First-principles data

Task: estimate the HSE06@PBE result for the (110) facet of zinc-blende SnC (H-terminated 3.6 Å slab).
Answer: calculated energy gap 3.87 eV

Task: estimate the DFT-r2SCAN result for CdMgSi2As4 in I-4, #82.
Answer: calculated energy gap 1.61 eV

Q: What does DFT (LDA) give for BaAgAs in P63/mmc (remark: doubtful: the gap is so narrow that the bands may be crossed or inverted)?
A: The calculated energy gap is 0.04 eV.

Task: estimate the HSEsol result for the (10-10) facet of cadmoselite (CdSe) (11.1 Å thick layer).
Answer: calculated energy gap 2.05 eV
In experiments on bulk CdSe (α, P63mc), the band gap is 1.74 eV (298 K).

Task: estimate the DFT-PBEsol result for Pt3Ti3GeSi2 in P-62m, #189.
Answer: calculated energy gap 0.00 eV

Q: What does DFT-r2SCAN give for Ruddlesden-Popper Sr2ZrO4 in I4/mmm?
A: The calculated energy gap is 3.75 eV.

Task: estimate the DFT-HSE06 result for ZnCd4Te5 in Imm2, #44.
Answer: calculated energy gap 1.51 eV
When Cd0.8Zn0.2Te (alloy, F-43m) is measured, the optical gap is 1.57 eV (300 K, transmission cut-on energy, optical transmission).

Task: estimate the DFT (LDA) result for the (11-20) facet of ZnGeN2 in R3m, #160 (9.5 Å thick layer).
Answer: calculated energy gap 0.36 eV
Experimentally, bulk ZnGeN2 (Pna21) has a band gap of 3.4 eV (photoluminescence).

Task: estimate the PBEsol0 result for β-tridymite SiO2 in P6_3/mmc, #194.
Answer: calculated energy gap 7.94 eV
In the lab, SiO2 (P3221) shows an optical gap of 8.5 eV (the onset of absorption, not the exciton's peak, at 80 K, by optical absorption, on a single crystal).

Q: What does AM05 give for TaTiGeSi3 in C2, #5?
A: The calculated energy gap is 0.00 eV.

Task: estimate the HSE06+D3(BJ) result for a sheet of InTe in P-6m2 (2 layers).
Answer: calculated energy gap 1.61 eV
When InTe (P63/mmc) is measured, the band gap is 1.8 eV (film, 2 layers, scanning tunnelling spectroscopy).

Task: estimate the GW (G₀W₀@PBE) result for Ga2InAlAs4 in P-42m, #111.
Answer: calculated energy gap 1.15 eV

Q: What does DFT-PBE give for a 2D sheet of Bi2Te3 in R-3m, #166 (3 ML)?
A: The calculated energy gap is 0.47 eV.
Measurements on Bi2Te3 (R-3m) find a band gap of 0.1 eV (film, 2 layers, Scanning tunnelling spectroscopy).

Task: estimate the DFT (LDA) result for Au2O3 in Fdd2, #43.
Answer: calculated energy gap 0.73 eV

Q: What does DFT-PBE give for the (010) facet of WNb in Cmmm, #65 (9.0 Å thick layer)?
A: The calculated energy gap is 0.00 eV.

Task: estimate the DFT-PBEsol result for LiNa3F4 in Pm-3m, #221.
Answer: calculated energy gap 6.55 eV

Q: What does r²SCAN+rVV10 give for the (110) surface of W2Mo in C2/m (9.0 Å film)?
A: The calculated energy gap is 0.00 eV.

Task: estimate the PBE+D3(BJ) result for CuAu-type GaInP2.
Answer: calculated energy gap 0.99 eV
Experiment gives Ga0.5In0.5P (alloy, F-43m) a band gap of 1.9 eV (298 K, direct, random alloy (disordered Ga/In)).

Q: What does HSE03 give for the (100) facet of t-ZrO2 (7.2 Å thick layer) (remark: doubtful: the cells may differ in a second way, such as a distortion that only some of them made, so their differences needn't come from the stated change)?
A: The calculated energy gap is 4.85 eV.
In experiments on bulk ZrO2 (tetragonal, P42/nmc), the band gap is 5.8 eV.

Task: estimate the HSE06@PBE result for Ga3AlO6 in Cm, #8.
Answer: calculated energy gap 4.48 eV
Experimentally, Al0.5Ga1.5O3 (alloy, monoclinic beta, C2/m) has a band gap of 5.15 eV (film, XPS energy loss onset).

Q: What does DFT-HSE06 give for the (11-20) surface of CdZnTe2 in P3m1 (4.5 Å film)?
A: The calculated energy gap is 3.20 eV.

Q: What does DFT-HSE06 give for alpha-PbO2-type TiO2?
A: The calculated energy gap is 4.13 eV.
As measured, TiO2 (Pbcn) has a band gap of 3.18 eV (powder, nanostructure, valence-loss EELS and UV-VIS diffuse reflectance).

Task: estimate the PW91 result for HfZr2Ni3Al3 in Amm2.
Answer: calculated energy gap 0.00 eV

Q: What does DFT-PBEsol give for PbBeP2 in R3m, #160?
A: The calculated energy gap is 0.00 eV.